Ga$_5$AlN$_6$ [No. 156], phosphorus atom occupying a nitrogen lattice site (site 1 of 6), 1 in 24 / MACE-MPA-0 (machine-learned potential) / energy of substitution 2.77 eV
(110)-oriented fluorite-type CoSi$_2$ surface [No. 225], 3.8 Å film / DFT (PBEsol) / surface energy per unit area 1.87 J m⁻²
CuI [No. 129], nanosheet, 1 layer / PBE+D3(BJ) / calculated E$_g$^dir 2.078 eV [expt.: bulk CuI (F-43m): band gap 2.95 eV]
hcp Ni / vdW-DF-C09 / density of states within about 0.2 eV of the Fermi energy 1.971 states/eV per atom / degree of spin polarisation around E$_F$ -82.78 % / maximum atom-resolved spin moment 0.615 μB [expt.: Ni (Fm-3m): ordered moment 0.6 μB (for Ni, reduced to saturation at 0 K)]
HfCo2Si [P4/mmm] / PET-OMat-S (machine-learned potential) / formation energy per atom -0.45 eV per atom
Co$_2$NiPtSi$_8$ [No. 10] / GFN1-xTB (tight binding) / volume per atom 14.9 Å³/atom
InGaN2, (010) film, about 12 Å thick (on the ordered crystal's own axes), with Y for the outermost In / DFT-LDA / ionization potential (IP) 3.34 eV
pyrite-type SiP$_2$ / r2SCAN meta-GGA (remark: doubtful: it includes the strain energy of another functional's geometry) / formation energy per atom -0.14 eV per atom
Sc$_3$AlIn$_2$N$_6$ [No. 12] / DFT-LDA (remark: doubtful) / hole effective mass m$_h$* harmonically averaged over directions 0.678 m_e
Nb, (111) film, about 10 Å thick / DFT (PBEsol) / WF 3.99 eV
2H-WSSe, nanosheet, 1 layer / PBE+D3(BJ) (remark: doubtful) / m$_e$* 0.64 m_e
(010)-oriented LiMg$_2$Sn surface [No. 8], 6.7 Å film / DFT (PBE) / density of states within about 0.2 eV of the Fermi energy 0.321 states/eV per atom
InGaS$_2$, neutral gallium-site vacancy in a sheet, 36-atom cell / r2SCAN+D4 (remark: doubtful) / WF 6.42 eV
(11$\bar{2}$0)-oriented CrMnTe$_2$ surface [No. 164], 8.4 Å film / DFT (PBE) / WF 4.32 eV
Ag2CuSn [P21/m] / DFT (PBE) / formation energy per atom 0.02 eV per atom
SnSSe [No. 8], nanosheet, 1 layer / PET-OMat-S+D3(BJ) (machine-learned potential) / formation energy per atom -0.37 eV per atom
Cu$_3$AgI$_4$ [No. 215] / DFT (PBEsol) / density 5.990 g/cc / mean nearest-neighbor separation 2.609 Å / cell parameter a 6.068 Å / average nearest-neighbor distance around Cu (CN = 4) 2.588 Å / average nearest-neighbor distance around Ag (CN = 4) 2.756 Å
MnVInB$_2$ [No. 12] / SevenNet-0 (machine-learned potential) (remark: doubtful: it relaxed to a cell whose proportions differ from the given one's by over 8%) / VRH shear modulus G 28.19 GPa / Hill Young's modulus E$_H$ 78.64 GPa / frequency of the highest optical mode at Γ in the computed cell 798.0 cm⁻¹ / mixing energy relative to Mn$_2$InB$_2$ and V$_2$InB$_2$ in the Cmmm structure 0.468 meV/atom
Sc2GaN3, (10-10) film, about 8 Å thick ({211} on the underlying cubic axes), with Bi for the outermost Sc / DFT (PBE) / E$_{vac}$ − E$_{CBM}$ 4.00 eV
B3 BeTe / GW (G0W0 from PBE) / calculated E$_{gap}$ 2.70 eV [expt.: band gap 2.8 eV (zinc blende, 300 K, indirect, optical reflection)]
FeC$_2$N$_2$Te$_2$ [No. 12], nanosheet, 1 layer / GLLB-SC (remark: doubtful) / m$_e$* 0.76 m_e
MnCoFeNi5 [P4/mmm] / revPBE / calculated E$_{gap}$ 0.00 eV
FeCoNi, thin film exposing the (001) face, about 12 Å thick (on the ordered crystal's own axes), with Pd for the outermost Fe / DFT (PBE) / mean nearest-neighbor separation 2.444 Å / out-of-plane distance between the outermost atoms 10.94 Å / distance from a substituted site to the nearest host atom in the film 2.535 Å
MgGePb$_2$N$_4$ [No. 82] / DFT (PBEsol) / cell parameter a 5.173 Å / unit-cell parameter c 9.093 Å
CuPt-ordered InGaSb2 [R3m], (11-20) surface, 4.5 Å film / DFT-LDA / ionization potential (IP) 4.98 eV
Nb2O5 [Pmmn] / DFT (PBEsol) / calculated max. energy gap near E$_F$ 2.178 eV / calculated ε(lowest unoccupied) − ε(highest occupied) 2.178 eV [expt.: Nb2O5 (phase not stated): band gap 3.4 eV (approximate)]
Cs2Rb [Fmmm], (010) surface, 7.5 Å film / PET-OMat-S (machine-learned potential) / surface energy per unit area 0.03 J m⁻²
TaTi$_3$O$_8$ [No. 47] / MACE-MPA-0 (machine-learned potential) / Debye temperature Θ$_D$ from the average sound velocity 593.2 K
(0001)-oriented Pb$_3$Sn surface [No. 194], 14.1 Å film / r2SCAN meta-GGA (remark: doubtful: it includes the strain energy of another functional's geometry) / surface energy per unit area 0.35 J m⁻²
Pt$_2$Pd$_2$GeSi$_3$ [No. 6], under -1.6% of biaxial strain in the (001) plane (on the ordered crystal's own axes) / BLYP / density of states within about 0.4 eV of the Fermi energy 0.281 states/eV per atom
(11$\bar{2}$0)-oriented TiMoN$_2$ surface [No. 194], 7.2 Å film / r2SCAN meta-GGA / density of states within about 0.2 eV of the Fermi energy 0.530 states/eV per atom
In2Ga2As3N [Fmm2] / SevenNet-0 (machine-learned potential) / VRH shear modulus G 16.92 GPa / Hill Young's modulus E$_H$ 45.35 GPa / frequency of the highest optical mode at Γ in the computed cell 343.3 cm⁻¹ / mixing energy relative to InGaN$_2$ and InGaAs$_2$ in the P$\bar{4}$m2 structure 149.5 meV/atom